Calculations on cobalt oxyhydroxide (CoO(OH)) (R3m, rhombohedral) with DFT (PBEsol) yield a formation energy of -1.14 eV/atom. Calculations on AlRbGe<sub>2</sub>O<sub>6</sub> (P-31m, trigonal) with r2SCAN+rVV10 yield a density of 4.16 g/cm³, an energy above competing phases of 43 meV/atom and a cohesive energy of 5.26 eV/atom. With DFT (PBE), we obtain for AuAg<sub>3</sub>Te<sub>2</sub> (P2<sub>1</sub>, monoclinic) a magnetic moment of 0.00 μB/atom. Experimentally, BiSI (Pnma) has a volume of 29.62 Å³/atom (diffraction). With r2SCAN meta-GGA, we obtain for bismuth sulfoiodide (BiSI) (F-43m, cubic) a volume of 38.2 Å³/atom. Calculations on Cs3FeS3 (P63/m) with r2SCAN meta-GGA yield a magnetic moment of 0.00 μB/atom. With HSE06 hybrid DFT, we obtain for Li<sub>7</sub>AsTe<sub>2</sub> (Cmcm, orthorhombic) a calculated least direct gap of 2.38 eV. In the lab, Al8Fe4Lu (I4/mmm) shows an ordered moment of 1.3 μB (for Fe). Calculations on Al<sub>8</sub>Fe<sub>4</sub>Lu (I4/mmm, tetragonal) with DFT (PBE) yield a largest atomic moment of 1.41 μB, a magnetisation of 0.00 T, a size of the spin polarisation at Fermi level of 0.0 % and a lead of parallel spins over the best other order of -4 meV per magnetic atom. Calculations on CsScTe2 (I-42d) with HSEsol yield a calculated least direct gap of 2.92 eV and a density of 4.09 g/cm³. With r2SCAN+U, we obtain for Li2NiPtO4 (P2/m) a density of 7.37 g/cm³ and an energy above competing phases of 25 meV/atom. In the lab, ZrCu (amorphous) shows a bulk modulus of 121.5 GPa (ultrasonic velocity). Calculations on ZrCu (Pm-3m) with r2SCAN meta-GGA yield a bulk modulus of 126 GPa. Calculations on NiCs<sub>2</sub>F<sub>5</sub> (P4/mmm, tetragonal) with r2SCAN meta-GGA yield a formation energy of -2.61 eV/atom. With DFT (PBE), we obtain for Ir<sub>4</sub>ScErSi<sub>4</sub> (P4mm, tetragonal) a shear modulus of 56 GPa and a Young's modulus of 153 GPa. Calculations on CoCs<sub>2</sub>F<sub>4</sub> (I4/mmm, tetragonal) with r2SCAN meta-GGA yield a magnetic moment of 0.00 μB/atom. Calculations on N3S4Br (Cmcm) with r2SCAN+D4 yield a magnetic moment of 0.00 μB/atom. With r2SCAN+rVV10, we obtain for NiNaH<sub>3</sub> (Pm-3m, cubic) a magnetic moment of 0.00 μB/atom. Calculations on PtPbSe (Pca2<sub>1</sub>, orthorhombic) with r2SCAN+rVV10 yield a bulk modulus of 110 GPa.